cadmium(II) chloride (CdCl2) (space group No. 166)
functional: PBE0@PBE
calculated energy gap: 5.49 eV
measured: band gap 6.4 eV (single crystal, near-normal-incidence reflectance)

LiPF4 (space group No. 215)
functional: PBEsol
crystal density: 2.339 g/cm^3
⟨d_NN⟩: 1.849 Å
unit cell dimension a: 4.324 Å
average of the 4 shortest interatomic distances from the P site: 1.837 Å

Mn3TeO6 (space group R-3), +1% biaxial strain in the (0001) plane
functional: PBE
remark: not the ground state
highest spin magnetic moment among all atomic sites: 4.463 Bohr magnetons
strain energy E_s: 1.269 meV per atom
mean in-plane stress σ_∥ (positive = tensile): 1.814 GPa

Cu2ScAlO4 (space group C2/m)
functional: PBE+U
calculated energy gap: 2.12 eV

L21 Co2FeSi
functional: MACE-MPA-0 (machine-learned potential)
ΔE_f: -0.35 eV/atom
measured: formation enthalpy -154 kJ/mol (powder, 298 K, high-temperature direct synthesis calorimetry)

CdHgZnS3 (space group No. 156)
functional: PBE+D3(BJ)
remark: without LO-TO splitting
maximum zone-center phonon frequency (no LO-TO splitting): 323 cm-1

Be3Hg2ZnTe6 (space group No. 156)
functional: PET-MAD-S 1.6 (machine-learned potential)
remark: without LO-TO splitting
maximum zone-center phonon frequency (no LO-TO splitting): 481 cm-1

AlBNAs (space group No. 187)
functional: PBE+D3(BJ)
remark: doubtful
lowest zone-centre optic mode frequency (negative when imaginary): -107.2 cm-1
direction-averaged optical dielectric constant: 11.92
isotropically averaged refractive index n(λ → ∞): 3.453

PbFCl-type zirconium oxide sulfide, -2.4% biaxial strain in the (110) plane
functional: PBEsol
m_e*: 0.39 m₀

antifluorite dilithium telluride
functional: PBE
harmonic mean of the directional hole effective masses: 0.472 m₀
VRH shear modulus G: 18.59 GPa
Young's modulus (Voigt–Reuss–Hill average): 45.09 GPa
elastic modulus C11: 46.92 GPa
elastic modulus C12: 15.77 GPa

InAlPAs (space group R3m)
functional: MS2
remark: doubtful: it includes the strain energy of another functional's geometry
ΔE_f: -0.40 eV/atom

YScTaNbO8 (space group No. 3), -3.6% uniaxial strain along [001]
functional: r2SCAN
harmonic mean of the directional hole effective masses: 1.862 m₀
strain energy E_s: 11.24 meV per atom
axial stress under uniaxial loading (tensile positive): -7.878 GPa

AgCuCoO2 (space group Pnma)
functional: PBE+U
magnetization M: 0.55 Bohr magnetons per atom

strontium hydride fluoride (SrHF) (space group No. 216), -1.5% biaxial strain in the (001) plane
functional: PBE
cell volume per atom: 16.5 Å³ per atom

Ba2ZrSnO6 (space group No. 123), +1% biaxial strain in the (001) plane
functional: rigid-ion Morse (force field)
strain energy E_s: 3.147 meV per atom
mean in-plane stress σ_∥ (positive = tensile): 3.405 GPa

In5BN6 (space group No. 8)
functional: SevenNet-l3i5 (machine-learned potential)
bulk elastic modulus: 136 GPa

PbSnSTe (space group No. 38)
functional: MS2
m_e*: 0.14 m₀

TaW7 (space group Cmmm)
functional: EAM (force field)
cell volume per atom: 16.1 Å³ per atom

MoTeC2Se2 (space group P2/m)
functional: LDA
N(E) within ~0.2 eV of E_F: 0.326 states/eV per atom

Ag9Au5 (space group No. 156)
functional: PBEsol
N(E) within ~0.4 eV of E_F: 0.276 states/eV per atom

ordered W0.5Mo0.5Si2 (space group No. 67)
functional: LDA
N(E) within ~0.4 eV of E_F: 0.124 states/eV per atom

Nb7MoN8 (space group No. 25), +0.8% biaxial strain in the (010) plane
functional: MACE-MPA-0 (machine-learned potential)
strain energy E_s: 1.958 meV per atom
mean in-plane stress σ_∥ (positive = tensile): 3.599 GPa

tungstic oxide (WO3) (space group No. 63), -3% uniaxial strain along [100]
functional: PBE
remark: doubtful
lowest zone-centre optic mode frequency (negative when imaginary): -66.42 cm-1

CaCd2As2 (space group No. 164), -1.5% biaxial strain in the (0001) plane
functional: MACE-MPA-0 (machine-learned potential)
remark: without LO-TO splitting
maximum zone-center phonon frequency (no LO-TO splitting): 166 cm-1